Ti<sub>2</sub>CrCN<sub>2</sub> in Fmm2 (at 8 GPa) was studied in PBEsol, where its density of states within about 0.4 eV of the Fermi level equals 0.345 states/eV per atom and its largest spin moment on one atom equals 1.791 μB. Within EAM (force field), AlTi4W5 in P4/mmm (remark: doubtful: it relaxed to a cell whose proportions differ from the given one's by over 8%) is found to have a volume of 16.6 Å³/atom. NbMo<sub>3</sub>SSe<sub>7</sub> in P3m1 was studied in rVV10, where its energy of formation equals -0.68 eV/atom. Within r²SCAN, Cd<sub>3</sub>Hg<sub>2</sub>SSe<sub>4</sub> in R3m (+2% uniaxial strain along [0001]) (remark: doubtful: the gap is so narrow that the bands may be crossed or inverted) is found to have a theoretical smallest direct gap of 0.049 eV. CuAlSe<sub>2</sub> in R3m was studied in optB88-vdW, where its volume equals 22.5 Å³/atom. When CuAlSe2 (I-42d) is measured, the volume is 21.54 Å³/atom (diffraction). Pb<sub>3</sub>CdS<sub>4</sub> in I4/mmm was studied in MACE-MPA-0 (machine-learned potential), where its volume equals 25.7 Å³/atom. NbMoPt6 in P4/mmm was studied in PBEsol+DMFT, where its largest lasting moment of a d shell in the paramagnet equals 1.253 μB, its largest instantaneous moment of a d shell equals 2.160 μB and its mass enhancement of the quasiparticles equals 1.550. Within PBEsol, Cr3WTi2C6 in C2/m is found to have a density of states within about 0.4 eV of the Fermi level of 0.640 states/eV per atom, a spin polarisation near the Fermi level of 27.96 % and a largest spin moment on one atom of 0.966 μB. IrHgTe<sub>4</sub> in P2/m was studied in PBEsol, where its elastic Debye temperature equals 173.4 K. V in Pm-3n was studied in PBEsol, where its bulk modulus equals 196 GPa. When V (bcc, Im-3m) is measured, the bulk modulus is 160 GPa. Co<sub>5</sub>Ga<sub>4</sub>Al in P4/mmm was studied in PET-OMat-S (machine-learned potential) (remark: without LO-TO splitting), where its top optical phonon equals 347 cm-1. Kr in Fm-3m was studied in r²SCAN+D3(BJ), where its mean electron mass equals 0.47 m_e. When Kr (solid, Fm-3m) is measured, the electron mass is 0.5 m_e (from Wannier series of methyl iodide impurity, impurity absorption spectra).